Computed values

In the lab, Sc2O3 (Ia-3) shows a volume of 11.96 Å³/atom (diffraction). At the PET-OMat-S (machine-learned potential) level, orthorhombic Sc₂O₃ (scandium oxide) (No. 61) shows a volume of 11.7 Å³/atom.
At the r²SCAN level, orthorhombic Fe1 Ge2 Se1 Te2 (No. 71) (remark: not the ground state) shows a density of states within about 0.2 eV of the Fermi level of 0.939 states/eV per atom, a spin polarisation near the Fermi level of -91.03 % and a largest spin moment on one atom of 3.400 μB.
According to PBEsol+D3(BJ), cubic LiCaH₃ (lithium calcium hydride) (No. 221) has an electron effective mass of 0.46 m_e.
According to PBEsol, CuMoFe2Pt4 (P4/mmm) (+0.75% biaxial strain in the (001) plane) has a density of states within about 0.2 eV of the Fermi level of 0.655 states/eV per atom, a spin polarisation near the Fermi level of -16.17 % and a largest spin moment on one atom of 2.954 μB.
According to MACE-MPA-0 (machine-learned potential), CdAl2O4 (Imma) (+1.5% biaxial strain in the (001) plane) has an energy relative to the unstrained cell of 3.581 meV/atom and a mean in-plane stress, positive in tension of 3.429 GPa.
At the HSE06+BSE level, SnO (Pca21) shows a median energy of the optical transitions of 3.909 eV.
According to HSE06, rhombohedral intermetallic La₃Pt₇Pd₂ (No. 166) has a calculated band gap of 0.00 eV.
According to HISS, PtCo3Pd (Imm2) has a density of states within about 0.2 eV of the Fermi level of 0.299 states/eV per atom, a spin polarisation near the Fermi level of -32.45 % and a largest spin moment on one atom of 2.400 μB.